Calculated properties

Within r2SCAN meta-GGA, NiCuSb2 [P-3m1] is found to have a volume per atom of 18.3 Å³ per atom. Experiment gives it a volume of 18.26 Å³/atom (diffraction).
ScZr29In5CBi18 [P312] was studied in r2SCAN meta-GGA, where its volume per atom equals 22.9 Å³ per atom.
Within HSE06 hybrid DFT, Cd2TeO5 [C2/c] is found to have a computed smallest direct gap of 2.25 eV.
FeO [Immm] was studied in r²SCAN+U (remark: the magnetic order is undecided), where its largest site-resolved magnetic moment equals 3.45 μ_B and its μ_0M_s equals 0.00 T. Measurements on FeO (Fm-3m) find an ordered moment of 4.03 μB (for Fe, for the composition Fe₀.₉₉O, at 8 K, by neutron diffraction, on a powder).
Ca3SiO [P63/mmc] was studied in HSE06 hybrid DFT, where its ΔHf equals -1.48 eV/atom.
Ag2AlBSe4 [I-4] was studied in HSE06 hybrid DFT, where its computed band gap equals 2.35 eV.
Rh15Ir(BO3)16 [R-3] was studied in B3LYP, where its computed band gap with SOC equals 2.74 eV, its calculated density equals 6.02 g/cc and its energy relative to competing phases equals 1 meV per atom.
Within r2SCAN meta-GGA, Pd3Au7 [Cm] is found to have a magnetic moment of 0.00 μB/atom.
Within DFT (PBEsol), CaRe9Ru50 [P-62m] is found to have a ΔHf of 0.00 eV/atom.
Within r2SCAN meta-GGA, YRhO3 [Pnma] is found to have a volume per atom of 11.4 Å³ per atom.
spinel Co3S4 was studied in r2SCAN meta-GGA, where its ΔHf equals -0.54 eV/atom. Experimentally, it has a formation enthalpy of -358.99 kJ/mol, or -0.53152 eV/atom (298 K).
Within r2SCAN meta-GGA, a (010)-oriented Mg5Ag4Ga2 surface [Pbam] (remark: perhaps lowered by a distortion) is found to have a specific surface energy of 0.85 J/m².